IrSi3 (P63mc): theory against experiment

Density
- calculated, r2SCAN meta-GGA: 7.66 g/cm³
- expt.: 8.64 g/cm³ (hexagonal)

Lattice constant c
- calculated, r2SCANh: 6.385 Å
- calculated, HSE06+D3: 6.168 Å
- calculated, BLYP: 6.712 Å
- calculated, DFT (PBEsol): 6.292 Å
- calculated, AM05: 6.226 Å
- calculated, HSE06 hybrid DFT: 6.338 Å
- calculated, vdW-DF2: 6.82 Å
- calculated, B3LYP: 6.602 Å
- calculated, r2SCAN meta-GGA: 6.385 Å
- calculated, revTPSS: 6.205 Å
- calculated, revPBE: 6.446 Å
- calculated, DFT-LDA: 6.27 Å
- calculated, PBE0: 6.314 Å
- calculated, vdW-DF-cx: 6.288 Å
- expt.: 6.63 Å (hexagonal)

Volume
- calculated, BLYP: 17.15 Å³/atom
- calculated, vdW-DF3-opt2: 15.68 Å³/atom
- calculated, r2SCAN meta-GGA: 15.43 Å³/atom
- calculated, rev-vdW-DF2: 15.73 Å³/atom
- calculated, PBE0: 15.2 Å³/atom
- calculated, r2SCAN+D4: 15.27 Å³/atom
- calculated, DFT-LDA: 15.09 Å³/atom
- calculated, DFT (PBEsol): 15.34 Å³/atom
- calculated, B3LYP: 16.38 Å³/atom
- calculated, HSE06 hybrid DFT: 15.33 Å³/atom
- calculated, DFT (PBE): 15.88 Å³/atom
- calculated, revTPSS: 15.12 Å³/atom
- calculated, optB88-vdW: 16.13 Å³/atom
- calculated, vdW-DF2: 17.66 Å³/atom
- expt.: 13.57 Å³/atom (diffraction)

Band gap
- calculated, r2SCAN meta-GGA: 0.00 eV
- expt.: 0 eV (hexagonal, a metal, no gap)

Lattice constant a
- calculated, revPBE: 4.795 Å
- calculated, r2SCAN+D3: 4.71 Å
- calculated, r2SCAN0: 4.693 Å
- calculated, DFT (PBE): 4.778 Å
- calculated, DFT (PBEsol): 4.745 Å
- calculated, PBE0: 4.716 Å
- calculated, r2SCAN meta-GGA: 4.725 Å
- calculated, B3LYP: 4.788 Å
- calculated, OFR2: 4.734 Å
- calculated, DFT-LDA: 4.715 Å
- calculated, BLYP: 4.858 Å
- calculated, vdW-DF-cx: 4.766 Å
- calculated, HSE06 hybrid DFT: 4.727 Å
- calculated, HSE06+D3: 4.674 Å
- expt.: 4.35 Å (hexagonal)
- expt.: 4.351 Å (diffraction)
- expt.: 4.354 Å (hexagonal)